Calculated properties

Hf2Zr2C3O [R-3m] by DFT-r2SCAN -> V/N 13 Å³/atom
Fe-Pd-Cu compound FePdCu2 [I-4m2] by DFT-r2SCAN -> N(E) within ~0.2 eV of EF 0.744 states/eV per atom, Fermi velocity averaged over the Fermi surface 2.746 10⁵ m/s, spin polarization near the Fermi level -67.95 %, maximum atom-resolved spin moment 3.369 μB, orbital magnetic moment of the most magnetic element 0.064 μB
CoZrO3 (cobalt zirconium oxide) [R-3] by MACE-MPA-0 (machine-learned potential) -> V/N 12 Å³/atom
In-Sc-Pd compound In2ScPd3 [P4/mmm] by vdW-DF-C09 -> N(E) within ~0.2 eV of EF 0.461 states/eV per atom
ordered In0.75Ga0.25Te0.5Se0.5 [R3m], +2.4% (0001) biaxial strain, out-of-plane dimension fixed by r2SCAN+D3(BJ) -> calculated minimum direct band gap 0.319 eV
CsKMoOF5 [Imm2], -2% equibiaxial strain in (010) by DFT-r2SCAN -> maximum atom-resolved spin moment 0.895 μB, strain-induced change in total energy 1.750 meV per atom, mean in-plane stress σ∥ (positive = tensile) -0.452 GPa
blue gold (AuIn2), +1.5% equibiaxial strain in (110) by DFT (LDA) -> calculated energy gap 0.0 eV; vs experimental value: unstrained AuIn2 (Fm-3m): band gap 0 eV (a metal, no gap)
Co-Pt compound CoPt7 [Fm-3m] by EAM (force field) -> wavenumber of the lowest-lying optical phonon at the Brillouin zone centre (negative if imaginary) 70.05 cm⁻¹
Co3Pt2 [P-3m1], +1.5% biaxial strain in the (0001) plane by DFT-PBEsol -> spin polarization near the Fermi level -38.36 %, mean in-plane stress σ∥ (positive = tensile) 7.111 GPa
Sc-Co-Al compound Sc2CoAl [P4/mmm] by DFT (LDA) (remark: without LO-TO splitting) -> highest-frequency Γ mode without LO–TO splitting 290 cm⁻¹
FeRuO4 (iron ruthenium oxide) [I41md], in the unit cell of FeSbO4 by DFT-r2SCAN (remark: doubtful) -> calculated energy gap 0.3 eV
PtS2Cl6 [P-1] by B3PW91 -> calculated minimum direct band gap 3.438 eV
Pb3Ge3S2Se4 [P-3m1] by OFR2 -> E_form -0.4 eV atom⁻¹
K4HgP2 (potassium mercury phosphide) [R-3m], +1% (11-20) biaxial strain, out-of-plane dimension fixed by DFT-PBEsol -> average electron effective mass 0.29 m_e
Ti3SeTe5 [P3m1] by mBEEF -> N(E) within ~0.2 eV of EF 0.418 states/eV per atom
Mn2Hf2CSi2 [I4/mmm] by DFT-HSE06 -> calculated energy gap 0.0 eV